{"formula": "Hf2Cu2PbSiAs2", "sg": "P-4m2, #115", "xc": "HSE", "atomic volume [A^3/atom]": 17}
{"formula": "KPbTa2O6", "sg": "Fm-3m, #225", "case": "+1% uniaxial strain along [110]", "xc": "r²SCAN", "atomic volume [A^3/atom]": 13}
{"formula": "TiPtO4", "sg": "P2/m, #10", "xc": "GGA-PBEsol", "atomic volume [A^3/atom]": 11}
{"formula": "Mn2Ni4PtPd", "sg": "Pmmm", "case": "+0.75% biaxial strain in the (001) plane", "xc": "HSE", "atomic volume [A^3/atom]": 13}
{"formula": "Hg3Be2Se4Te", "sg": "R3m, #160", "xc": "HSE", "atomic volume [A^3/atom]": 25}
{"formula": "CsAuO", "sg": "I4/mmm", "experiment": "volume 26.54 Å³/atom (diffraction)", "xc": "PET-OMAD-S (machine-learned potential)", "atomic volume [A^3/atom]": 26}
{"formula": "Ti3Ir2Cu2Al", "sg": "Pmm2", "xc": "GGA-PBEsol", "atomic volume [A^3/atom]": 14}
{"formula": "Cu2HfSe3", "sg": "C2/m, #12", "xc": "HSE", "atomic volume [A^3/atom]": 21}